* Li₃NbS₄ (space group No. 215), chlorine incorporated on the sulfur sublattice (Cl_S), on 1 of 16 sublattice sites: SCAN calculated widest gap in the density of states around E_F 2.746 eV, calculated E_LUMO − E_HOMO 0.000 eV
* GaP (space group I-4m2), under +2.4% of biaxial strain in the (001) plane: LDA calculated widest gap in the density of states around E_F 1.048 eV, calculated E_LUMO − E_HOMO 1.048 eV; vs lab value: unstrained GaP (zinc blende, F-43m): band gap 2.26 eV (indirect)
* Sb₂S₃, iodine incorporated on the sulfur sublattice (I_S) (6-fold site) in a sheet, biaxial strain ε_∥ = -0.5%, I doping level 16.7%: HSEsol calculated widest gap in the density of states around E_F 0.548 eV, calculated E_LUMO − E_HOMO 0.000 eV
* HfSnSi₂O₈ (space group No. 119): LDA calculated widest gap in the density of states around E_F 2.596 eV, calculated E_LUMO − E_HOMO 2.596 eV
* GaAl₅As₆ (space group No. 25), tin incorporated on the arsenic sublattice (Sn_As) (site 2 of 4), on 1 of 12 sublattice sites: PBEsol calculated widest gap in the density of states around E_F 0.440 eV, calculated E_LUMO − E_HOMO 0.000 eV
* WMo₃Se₃Te₅ (space group No. 156), arsenic incorporated on the tellurium sublattice (As_Te) (site 1 of 5), on 1 of 15 sublattice sites: LDA calculated widest gap in the density of states around E_F 0.512 eV, calculated E_LUMO − E_HOMO 0.000 eV
* B2PN (space group P-4m2): LDA calculated widest gap in the density of states around E_F 0.355 eV, calculated E_LUMO − E_HOMO 0.355 eV
* scheelite-type YAsO4 (space group I41/a), Hf substituting for Y, 1 in 4: HSE06@PBE calculated widest gap in the density of states around E_F 2.499 eV, calculated E_LUMO − E_HOMO 1.593 eV, total magnetization of the cell 1 μ_B, largest single-site spin moment (m_max) 0.238 μ_B
* low-temperature Li₃AsO₄, neutral vacancy on the oxygen sublattice (V_O) (site 3 of 3), supercell of 32 atoms: PBEsol calculated widest gap in the density of states around E_F 3.471 eV, calculated E_LUMO − E_HOMO 3.471 eV
* TiGeO₄ (space group No. 113), neutral vacancy on the oxygen sublattice (V_O) (next to 2 Ge and 1 Ti), supercell of 24 atoms: RPBE calculated widest gap in the density of states around E_F 0.785 eV, calculated E_LUMO − E_HOMO 0.785 eV
* GeSiO₄ (space group No. 65): AM05 calculated widest gap in the density of states around E_F 2.615 eV, calculated E_LUMO − E_HOMO 2.615 eV
* cubic SrTiO₃: mBJ calculated widest gap in the density of states around E_F 2.769 eV, calculated E_LUMO − E_HOMO 2.769 eV; vs lab value: band gap 3.2 eV (bulk)
* InGaAl₂O₆ (space group No. 8), lead incorporated on the indium sublattice (Pb_In), on 1 of 4 sublattice sites: PBEsol0 calculated widest gap in the density of states around E_F 1.593 eV, calculated E_LUMO − E_HOMO 1.549 eV, total magnetization of the cell 1 μ_B, largest single-site spin moment (m_max) 0.283 μ_B
* Al₂CS (space group No. 160), neutral vacancy on the sulfur sublattice (V_S), -2% biaxial epitaxial strain on (0001) (ordered-phase indexing), 28-atom simulation cell: PBE calculated widest gap in the density of states around E_F 0.891 eV, calculated E_LUMO − E_HOMO 0.891 eV
* Mg₂SnSiN₄ (space group No. 82), neutral vacancy on the nitrogen sublattice (V_N), supercell of 32 atoms: PBEsol (remark: doubtful: the moment doesn't fit the electron count, so bands are partly filled on this k-mesh) calculated widest gap in the density of states around E_F 1.743 eV, calculated E_LUMO − E_HOMO 0.000 eV
* Pb₂BrI₃ (space group No. 156), neutral antisite bromine on the lead sublattice (Br_Pb) (next to 3 Br and 3 I), supercell of 24 atoms: PBE+D3(BJ) (remark: doubtful: the moment doesn't fit the electron count, so bands are partly filled on this k-mesh) calculated widest gap in the density of states around E_F 0.834 eV, calculated E_LUMO − E_HOMO 0.000 eV
* α-Si₃N₄, neutral vacancy on the silicon sublattice (V_Si) (site 2 of 2), supercell of 28 atoms: PBEsol calculated widest gap in the density of states around E_F 3.500 eV, calculated E_LUMO − E_HOMO 0.000 eV; vs lab value: undoped Si3N4 (P31c): optical gap 5.6 eV (powder, diffuse reflectance edge)
* Ga₃AlAs₄ (space group No. 6), zinc incorporated on the gallium sublattice (Zn_Ga) (site 2 of 3), 16.7% Zn substitution: PBE calculated widest gap in the density of states around E_F 0.472 eV, calculated E_LUMO − E_HOMO 0.000 eV; vs lab value: Ga0.75Al0.25As (alloy, F-43m): band gap 1.81 eV (film, 300 K, direct, reflectivity)
* GaAl₃O₆ (space group No. 146), silicon incorporated on the aluminum sublattice (Si_Al) (site 3 of 3), on 1 of 12 sublattice sites: WC calculated widest gap in the density of states around E_F 4.288 eV, calculated E_LUMO − E_HOMO 0.000 eV; vs lab value: GaAl3O6 (alloy, R-3c): band gap 7.88 eV (film, XPS energy-loss onset)
* MgCd₂Zn₂S₅ (space group No. 8), neutral antisite zinc on the cadmium sublattice (Zn_Cd) (site 2 of 2), supercell of 30 atoms: PBEsol calculated widest gap in the density of states around E_F 1.546 eV, calculated E_LUMO − E_HOMO 1.546 eV
* Rb₃KH₂F₂ (space group No. 139): r2SCAN calculated widest gap in the density of states around E_F 3.870 eV, calculated E_LUMO − E_HOMO 3.870 eV
* gamma-InSe, neutral vacancy on the selenium sublattice (V_Se) (site 1 of 2), supercell of 28 atoms: r2SCAN+D3(BJ) calculated widest gap in the density of states around E_F 0.866 eV, calculated E_LUMO − E_HOMO 0.866 eV; vs lab value: undoped InSe (γ, R3m): band gap 1.25 eV (single crystal, 298 K, PL peak energy, exfoliated multilayer flake about 20 nm thick, photoluminescence)
* WMoSe₄ (space group No. 187), neutral vacancy on the selenium sublattice (V_Se) (next to 3 W), supercell of 24 atoms: HSE06 calculated widest gap in the density of states around E_F 1.077 eV, calculated E_LUMO − E_HOMO 1.077 eV; vs lab value: Mo0.5W0.5Se2 (monolayer, P63/mmc): optical gap 1.65 eV (monolayer, 12 K, photoluminescence)
* Mg₂ZnO₃ (space group No. 164), neutral vacancy on the zinc sublattice (V_Zn), 24-atom supercell under +3% (0001) biaxial strain ({111} of the parent cubic lattice): LDA calculated widest gap in the density of states around E_F 3.095 eV, calculated E_LUMO − E_HOMO 0.000 eV
* CuAu-ordered Ga₂PAs (space group No. 115), neutral vacancy on the phosphorus sublattice (V_P), supercell of 32 atoms: r2SCAN calculated widest gap in the density of states around E_F 0.794 eV, calculated E_LUMO − E_HOMO 0.000 eV; vs lab value: undoped Ga2PAs (alloy, F-43m): band gap 2.0 eV (300 K)
* GaF₃ (space group No. 167), neutral vacancy on the fluorine sublattice (V_F), supercell of 32 atoms: PBEsol calculated widest gap in the density of states around E_F 3.696 eV, calculated E_LUMO − E_HOMO 0.000 eV; vs lab value: undoped GaF3 (R-3c): band gap 9.8 eV
* InGaAl₂N₄ (space group No. 111), tin incorporated on the gallium sublattice (Sn_Ga), 1-in-4 doping, with +1% equibiaxial strain parallel to (001): PBE calculated widest gap in the density of states around E_F 1.573 eV, calculated E_LUMO − E_HOMO 0.000 eV
* ScAl₃O₆ (space group No. 8): PBE calculated widest gap in the density of states around E_F 4.363 eV, calculated E_LUMO − E_HOMO 4.363 eV
* Ba₂NaAgCu₂O₄ (space group No. 2), lead incorporated on the copper sublattice (Pb_Cu) (6-fold site), on 1 of 6 sublattice sites: HSE06 calculated widest gap in the density of states around E_F 1.297 eV, calculated E_LUMO − E_HOMO 1.297 eV, total magnetization of the cell 1 μ_B, largest single-site spin moment (m_max) 0.073 μ_B
* rock-salt SrO (space group Fm-3m), Cl substituting for O, 1 in 16: mBJ (remark: doubtful: the moment doesn't fit the electron count, so bands are partly filled on this k-mesh) calculated widest gap in the density of states around E_F 4.395 eV, calculated E_LUMO − E_HOMO 0.000 eV; vs lab value: undoped SrO (NaCl type, Fm-3m): band gap 6.0 eV (approximate)
* Al2AsP (space group P3m1): LDA calculated widest gap in the density of states around E_F 1.125 eV, calculated E_LUMO − E_HOMO 1.125 eV
* γ-Ba₄Ta₂O₉ (space group No. 176): HSE06 calculated widest gap in the density of states around E_F 5.601 eV, calculated E_LUMO − E_HOMO 5.601 eV